r2SCAN run on BaIrSiO₆ in P312 (remark: doubtful) finished: lattice constant a = 4.977 Å, lattice constant c = 5.807 Å
r2SCAN run on MgAl₂Se₄ in P-42m finished: lattice constant a = 5.464 Å, lattice constant c = 5.932 Å, density = 3.696 g/cm³, mean distance to the nearest neighbour = 2.433 Å, mean distance from Se to its 3 nearest neighbours = 2.462 Å
r2SCAN run on FrCs3Br4 in Cmmm finished: lattice constant a = 10.40 Å, lattice constant b = 14.71 Å, lattice constant c = 5.201 Å, density = 3.926 g/cm³, mean distance to the nearest neighbour = 3.663 Å, shortest distance from Fr to its first shell of neighbours = 3.709 Å
r2SCAN run on ordered Sn₀.₅Si₀.₅O₂ in Cmmm, at 10 GPa finished: lattice constant a = 6.183 Å, lattice constant b = 6.334 Å, lattice constant c = 2.922 Å, density = 6.118 g/cm³, mean distance to the nearest neighbour = 1.812 Å, shortest distance from O to its first shell of neighbours = 1.728 Å
r2SCAN run on In6N3PAs2 in P31m finished: lattice constant a = 6.713 Å, lattice constant c = 6.491 Å, density = 5.977 g/cm³, mean distance to the nearest neighbour = 2.290 Å, shortest distance from N to its first shell of neighbours = 2.169 Å, longest distance from N to its first shell of neighbours = 2.310 Å
r2SCAN run on ZrRhNiCu in Pmmm, +1.5% uniaxial strain along [001] finished: lattice constant a = 3.590 Å, lattice constant b = 3.882 Å, lattice constant c = 4.045 Å, density = 9.318 g/cm³, mean distance to the nearest neighbour = 2.644 Å, shortest distance from Rh to its first shell of neighbours = 2.644 Å
PBEsol run on ordered SrScIn₀.₇₅Ga₀.₂₅ in I4mm, -1% uniaxial strain along [110] finished: lattice constant a = 6.882 Å, lattice constant c = 15.28 Å, density = 4.335 g/cm³, mean distance to the nearest neighbour = 3.023 Å, shortest distance from In to its first shell of neighbours = 2.938 Å, longest distance from In to its first shell of neighbours = 3.607 Å
PBEsol run on Co3N in P6322 finished: lattice constant a = 4.465 Å, lattice constant c = 4.273 Å, density = 8.587 g/cm³, mean distance to the nearest neighbour = 1.847 Å, shortest distance from N to its first shell of neighbours = 1.847 Å, longest distance from N to its first shell of neighbours = 1.847 Å; vs measured: Co3N (hexagonal close-packed): density = 7.92 g/cm³
HSE06 run on CuAgZnSiSTe₃ in P1, +0.8% biaxial strain in the (001) plane finished: lattice constant a = 5.914 Å, lattice constant b = 5.956 Å, lattice constant c = 7.207 Å, density = 5.387 g/cm³, mean distance to the nearest neighbour = 2.410 Å, shortest distance from Ag to its first shell of neighbours = 2.532 Å
r2SCAN run on wolframite-type InVO₄, +0.75% biaxial strain in the (100) plane finished: lattice constant a = 4.704 Å, lattice constant b = 5.674 Å, lattice constant c = 4.979 Å, density = 5.746 g/cm³, mean distance to the nearest neighbour = 1.834 Å, shortest distance from In to its first shell of neighbours = 2.083 Å; vs measured: unstrained InVO4 (phase not stated): density = 4.61 g/cm³ (crystalline phase)
r2SCAN run on Zr2Al3 in P4/m finished: lattice constant a = 6.657 Å, lattice constant c = 4.190 Å, density = 4.712 g/cm³, mean distance to the nearest neighbour = 2.852 Å; vs measured: Zr2Al3 (Fdd2): density = 4.7 g/cm³ (X-ray density)
r2SCAN run on Cs₃Au₂Br in Immm, at 3 GPa finished: lattice constant a = 4.136 Å, lattice constant b = 6.828 Å, lattice constant c = 16.53 Å, density = 6.205 g/cm³, mean distance to the nearest neighbour = 3.414 Å, shortest distance from Br to its first shell of neighbours = 3.414 Å
HSE06 run on CdIn₂Te₂Se₂ in C2 finished: lattice constant a = 8.622 Å, lattice constant b = 12.03 Å, lattice constant c = 6.168 Å, density = 5.413 g/cm³, mean distance to the nearest neighbour = 2.679 Å, β of the conventional cell = 133.6 °
r2SCAN run on ordered Mg₀.₇₅Zn₀.₂₅O in Cmmm finished: lattice constant a = 5.959 Å, lattice constant b = 8.430 Å, lattice constant c = 2.985 Å, density = 4.481 g/cm³, mean distance to the nearest neighbour = 2.096 Å, shortest distance from Mg to its first shell of neighbours = 2.083 Å
r2SCAN run on SrPb₅Te₆ in C2/m finished: lattice constant a = 8.050 Å, lattice constant b = 13.94 Å, lattice constant c = 8.048 Å, density = 7.369 g/cm³, mean distance to the nearest neighbour = 3.263 Å, β of the conventional cell = 109.5 °
r2SCAN run on Cs₄AgI₃ in Cmmm finished: lattice constant a = 10.99 Å, lattice constant b = 15.51 Å, lattice constant c = 5.476 Å, density = 3.631 g/cm³, mean distance to the nearest neighbour = 3.866 Å, shortest distance from Ag to its first shell of neighbours = 3.853 Å
PBEsol run on ordered Na₀.₅Li₀.₅BeSb in P-3m1, +1.2% uniaxial strain along [11-20] finished: lattice constant a = 4.132 Å, lattice constant c = 7.865 Å, density = 4.131 g/cm³, mean distance to the nearest neighbour = 2.628 Å, shortest distance from Be to its first shell of neighbours = 2.477 Å, longest distance from Be to its first shell of neighbours = 2.781 Å
r2SCAN run on MnCo₂Sn₃ in Cmmm finished: lattice constant a = 5.512 Å, lattice constant b = 8.849 Å, lattice constant c = 4.363 Å, density = 8.255 g/cm³, mean distance to the nearest neighbour = 2.622 Å, shortest distance from Sn to its first shell of neighbours = 2.606 Å
r2SCAN run on Cs₂Na₃LiF₆ in C2 finished: lattice constant a = 5.948 Å, lattice constant b = 11.08 Å, lattice constant c = 5.950 Å, density = 3.876 g/cm³, mean distance to the nearest neighbour = 2.244 Å, β of the conventional cell = 95.21 °
r2SCAN+D3(BJ) run on dehydroxylated pyrophyllite (Al2Si4O11) in P-1, -1.5% uniaxial strain along [010] finished: lattice constant a = 5.183 Å, lattice constant b = 5.109 Å, lattice constant c = 9.411 Å, density = 2.635 g/cm³, mean distance to the nearest neighbour = 1.626 Å, shortest distance from Si to its first shell of neighbours = 1.606 Å; vs measured: Al2Si4O11 (P-1): a = 5.191 Å (powder X-ray diffraction, on the paper's own axes)
r2SCAN run on IrBiS in P213 finished: lattice constant a = 6.185 Å, density = 12.16 g/cm³, mean distance to the nearest neighbour = 2.523 Å; vs measured: a = 6.143 Å, density = 12.41 g/cm³ (pyrite type, 298 K, ordered, X-ray density)
r2SCAN run on TaRu5Si4 in P4/mmm, +0.75% biaxial strain in the (110) plane finished: lattice constant a = 2.912 Å, lattice constant c = 15.43 Å, density = 10.13 g/cm³, mean distance to the nearest neighbour = 2.507 Å, shortest distance from Ru to its first shell of neighbours = 2.446 Å, longest distance from Ru to its first shell of neighbours = 2.912 Å
r2SCAN run on wurtzite CdSe, -2.25% uniaxial strain along [11-20] finished: lattice constant a = 4.354 Å, lattice constant c = 7.120 Å, density = 5.531 g/cm³, mean distance to the nearest neighbour = 2.649 Å, shortest distance from Cd to its first shell of neighbours = 2.649 Å, longest distance from Cd to its first shell of neighbours = 2.659 Å; vs measured: unstrained CdSe (wurtzite, P63mc): a = 4.3, c = 7.01 Å (300 K), density = 5.63 g/cm³
HSE06 run on K₃BrI₂ in P-3m1 finished: lattice constant a = 4.935 Å, lattice constant c = 12.13 Å, density = 2.929 g/cm³, mean distance to the nearest neighbour = 3.469 Å
r2SCAN run on ordered AlP₀.₅As₀.₂₅Sb₀.₂₅ in Amm2, +0.75% biaxial strain in the (001) plane finished: lattice constant a = 4.058 Å, lattice constant b = 8.122 Å, lattice constant c = 11.32 Å, density = 3.262 g/cm³, mean distance to the nearest neighbour = 2.436 Å, shortest distance from P to its first shell of neighbours = 2.385 Å
r2SCAN run on BaAg₂Sn₂ in Fmmm finished: lattice constant a = 6.857 Å, lattice constant b = 6.870 Å, lattice constant c = 11.48 Å, density = 7.252 g/cm³, mean distance to the nearest neighbour = 2.996 Å, mean distance from Ba to its 16 nearest neighbours = 3.741 Å; vs measured: BaAg2Sn2 (ThCr2Si2 type, I4/mmm): density = 7.47 g/cm³ (X-ray density, X-ray diffraction)
r2SCAN run on Sc₃ZnAl₂ in P4/mmm finished: lattice constant a = 3.313 Å, lattice constant c = 10.38 Å, density = 3.708 g/cm³, mean distance to the nearest neighbour = 2.899 Å, shortest distance from Zn to its first shell of neighbours = 2.864 Å, longest distance from Zn to its first shell of neighbours = 2.864 Å
r2SCAN run on Rb₂NaCaF₆ in Fm-3m, at 6 GPa finished: lattice constant a = 8.505 Å, density = 3.757 g/cm³, mean distance to the nearest neighbour = 2.288 Å
r2SCAN run on Li₂PbF₆ in P-31m finished: lattice constant a = 5.001 Å, lattice constant c = 4.667 Å, density = 5.505 g/cm³, mean distance to the nearest neighbour = 2.006 Å; vs measured: a = 5.01, c = 4.66 Å (Li2ZrF6 type)
HSE06 run on Na2MgSiSe4 in I-42m finished: lattice constant a = 7.577 Å, lattice constant c = 6.537 Å, density = 3.666 g/cm³, mean distance to the nearest neighbour = 2.541 Å
r2SCAN run on TiWCoCu in Pmmm finished: lattice constant a = 3.559 Å, lattice constant b = 3.757 Å, lattice constant c = 3.936 Å, density = 11.18 g/cm³, mean distance to the nearest neighbour = 2.588 Å, shortest distance from Ti to its first shell of neighbours = 2.588 Å
r2SCAN run on YLu₃Zr₂P₆ in Amm2, +1.5% biaxial strain in the (010) plane finished: lattice constant a = 5.537 Å, lattice constant b = 5.437 Å, lattice constant c = 16.59 Å, density = 6.530 g/cm³, mean distance to the nearest neighbour = 2.712 Å, shortest distance from Lu to its first shell of neighbours = 2.719 Å